First-principles data

## B2 RhMn
PBE results
remark: doubtful
⟨v_F⟩: 3.622 10⁵ m/s

## NdB6 [Pm-3m]
PBEsol results
elastic stiffness coefficient c44: 68.06 GPa
largest single-site spin moment (m_max): 3.124 μ_B
experiment: C44 59 GPa (single crystal, 200 K, ultrasonic), ordered moment 1.74 μB (for Nd, roughly)

## In2NP [P3m1, trigonal]
PBE results
elastic stiffness coefficient c44: 27.34 GPa

## Ni2Bi3 [P-3m1, trigonal]
PET-OMat-S (machine-learned potential) results
elastic stiffness coefficient c44: 17.91 GPa
Poisson's ratio from the Hill-averaged bulk and shear moduli: 0.427
aggregate compressional wave velocity V_P: 2.628 km s⁻¹
isotropic aggregate V_S: 0.940 km s⁻¹
Debye characteristic temperature from elastic data: 111.7 K

## LaNiHgSi [Cmmm], +2% biaxial strain in the (001) plane
revPBE results
electronic DOS in a window of about ±0.2 eV centered on the Fermi energy: 0.704 states/eV per atom

## GeSb2S2Te2 [R3m, rhombohedral], under biaxial strain of +3% in the (0001) plane, other dimensions fixed
rVV10 results
theoretical direct band gap: 0.446 eV

## Ni3AgCu2Sn2 [Cmmm, orthorhombic], (100) plane strained biaxially by +1.6%
PBE results
electronic DOS in a window of about ±0.4 eV centered on the Fermi energy: 0.523 states/eV per atom
strain energy per atom: 2.981 meV per atom
direction-averaged in-plane stress σ_ip (positive for tension): 2.080 GPa

## NbV3C4 [Pm-3m, cubic]
PBE results
N(E_F): 0.567 states/eV per atom
shear modulus (VRH average): 210.0 GPa
modulus of elasticity (Hill average): 510.3 GPa
elastic stiffness coefficient c11: 641.3 GPa
elastic stiffness coefficient c12: 126.9 GPa
elastic stiffness coefficient c44: 183.3 GPa